| Compound | Symmetry | Case | Theory | Remark | Result | lab value |
|---|---|---|---|---|---|---|
| monoclinic InHf<sub>6</sub>N<sub>3</sub> | No. 11 | - | PBEsol | - | cell volume per atom 16 Å3/atom | - |
| PdIn2 | Fm-3m | (110) surface | r2SCAN+rVV10 | - | E<sub>vac</sub> − E<sub>F</sub> 4.4 eV | - |
| cubic Ba<sub>6</sub>CeO<sub>8</sub> | No. 225 | - | G0W0 with the Bethe-Salpeter equation (from r2SCAN) | - | theoretical optical bandgap at the G0W0/BSE level 3.23 eV; lowest direct exciton energy (G0W0+BSE) 3.23 eV; theoretical exciton binding energy E<sub>b</sub> accounted for in the optical band gap 1.41 eV | - |
| cubic Sr<sub>6</sub>HfO<sub>8</sub> | No. 225 | - | r2SCAN+U ΔSCF, scaled to measurement | - | estimated E<sub>abs</sub> (Ce³⁺, lowest 4f→5d) 2.65 eV | - |
| orthorhombic La<sub>5</sub>Sb<sub>4</sub>Br | No. 71 | - | r2SCAN+rVV10 | - | net magnetization 0.0 μB/atom | - |
| tetragonal Nd<sub>5</sub>GeS<sub>4</sub> | No. 87 | - | r2SCAN+rVV10 | - | ρ<sub>calc</sub> 6.25 g/cm³; energy above the lowest-energy combination of other phases 1 meV per atom; total DOS at the Fermi energy 0.36 per eV per atom | - |
| tetragonal Pd<sub>12</sub>GaBi<sub>3</sub> | No. 123 | (114)-oriented surface | r2SCAN | - | ΔE_C* (r2SCAN) 2.954 eV; ΔE_CH<sub>3</sub>* (r2SCAN) 0.76 eV; difference in adsorption energy (C minus CH<sub>3</sub>) at the r2SCAN level 2.20 eV | - |
| tetragonal Nd<sub>2</sub>PtO<sub>4</sub> | No. 139 | - | HSE06 | 4f levels left out | theoretical smallest direct gap 2.39 eV | - |
| hexagonal ZnMoN<sub>2</sub> | No. 186 | interstitial Ni (Ni<sub>i</sub>) | r2SCAN | - | single-atom nickel binding energy in the host -2.98 eV; ΔV on adding one Ni atom 7.9 Å^3; change in total magnetization of the cell upon insertion of one Ni atom 0.00 Bohr magnetons | - |
| orthorhombic TlSrCl<sub>3</sub> | No. 63 | - | r2SCAN+rVV10 | - | cell volume per atom 30 Å3/atom | - |
| cubic CdPo | No. 216 | - | r2SCAN+rVV10 | - | shear modulus G 11 GPa; E-modulus 30 GPa | - |
| tetragonal LiCu<sub>4</sub>Au<sub>3</sub> | No. 123 | (112)-oriented surface | r2SCAN | - | surface energy γ 1.1 J m⁻² | - |
| orthorhombic CuPt<sub>15</sub>Se<sub>16</sub> | No. 69 | - | r2SCAN | - | cell volume per atom 22 Å3/atom | - |
| hexagonal Gd<sub>2</sub>O<sub>2</sub>S | No. 164 | - | r2SCAN | - | incompressibility 121 GPa | - |
| tetragonal Fe<sub>5</sub>GaAl<sub>4</sub> | No. 123 | - | r2SCAN | - | incompressibility 141 GPa | - |
| Ti3Co20B6 | Fm-3m | - | r2SCAN | - | cell volume per atom 10 Å3/atom | - |
| alpha-PbF<sub>2</sub> | - | - | derived from HSE06+D3, and from the study of self-trapping (r2SCAN, with the carrier's self-interaction removed), with any spin-orbit correction | - | theoretical bandgap with any SOC correction, minus the depth of the hole polaron level 2.54 eV | - |
| anti-bixbyite Zn<sub>3</sub>N<sub>2</sub> | - | - | HSE06 | - | theoretical electronic band gap 1.0 eV | Zn3N2 (cubic anti-bixbyite, Ia-3): band gap 1.15 eV (film, optical transmittance and reflectance) |
| Ba3SrNb2O9 | P63/m | - | HSE06 | - | cell volume per atom 16 Å3/atom | volume 16.36 Å³/atom (diffraction) |
| tetragonal LaFe<sub>2</sub>Ge<sub>2</sub> | No. 139 | - | r2SCAN | - | cell volume per atom 18 Å3/atom | - |
| monoclinic Cu<sub>6</sub>Al<sub>5</sub> | No. 8 | - | r2SCAN | - | incompressibility 130 GPa | - |
| β-CdP<sub>2</sub> | - | substitutional Mg on the P site (Mg<sub>P</sub>) | r2SCAN, against HSE06's band edges | - | depth of the donor charge transition level from the CBM 1.17 eV; E<sub>A</sub> − E<sub>V</sub> 1.31 eV; deepest defect level measured from the nearest band edge 0.97 eV; defect PL peak position 0.94 eV; classical energy barrier to non-radiative capture at the defect 0.96 eV | - |
| rhombohedral CaTiO<sub>3</sub> | No. 148 | - | HSE06 | - | cell volume per atom 12 Å3/atom | CaTiO3 (Pnma): volume 11.18 Å³/atom (298 K, diffraction) |
| A15 V<sub>3</sub>As | No. 223 | - | PBEsol | - | ΔH<sub>f</sub> -0.5 eV atom⁻¹ | - |
| trigonal CaCO<sub>3</sub> | No. 150 | - | HSE06 | - | theoretical smallest direct gap 7.41 eV | - |
| Y3Ag4Al4 | Immm | (100) surface | r2SCAN | - | E<sub>vac</sub> − E<sub>F</sub> 3.9 eV | - |
| BaYCuTe3 | Cmcm | - | r2SCAN+rVV10 | - | ionisation energy of a hydrogen-like donor 38.9 meV; effective donor Bohr radius a<sub>D</sub> 12.0 angstrom; static dielectric constant for point-charge screening 15.4 | - |
| cubic In<sub>3</sub>GaSb<sub>4</sub> | No. 215 | interstitial Li (Li<sub>i</sub>) | the study of a defect (r2SCAN+rVV10, against HSE06's band edges) | - | defect formation energy at mid-gap under the most favorable growth conditions 0.09 eV; midgap interstitial formation energy E<sub>form</sub> relative to the elemental phase -0.76 eV | - |
| pyrite-type MgSe<sub>2</sub> | - | - | the study of doping limits (r2SCAN+rVV10, against HSE06's band edges) | - | n-type doping limit below the conduction band minimum 0.79 eV; p-type pinning level E<sub>pin</sub> − E<sub>VBM</sub> -0.12 eV | - |
| cubic NiCd | No. 227 | (311)-oriented surface | r2SCAN | - | surface energy γ 1.3 J m⁻² | - |
| monoclinic Sc<sub>4</sub>CN | No. 12 | - | revTPSS | - | ΔH<sub>f</sub> -1.0 eV atom⁻¹ | - |
| Li2In2SiS6 | Cc | - | r2SCAN | - | ρ<sub>calc</sub> 3.13 g/cm³; energy above the lowest-energy combination of other phases -9 meV per atom; atomisation energy per atom 3.79 eV atom⁻¹ | density 3.203 g/cm³ (monoclinic, from X-ray cell) |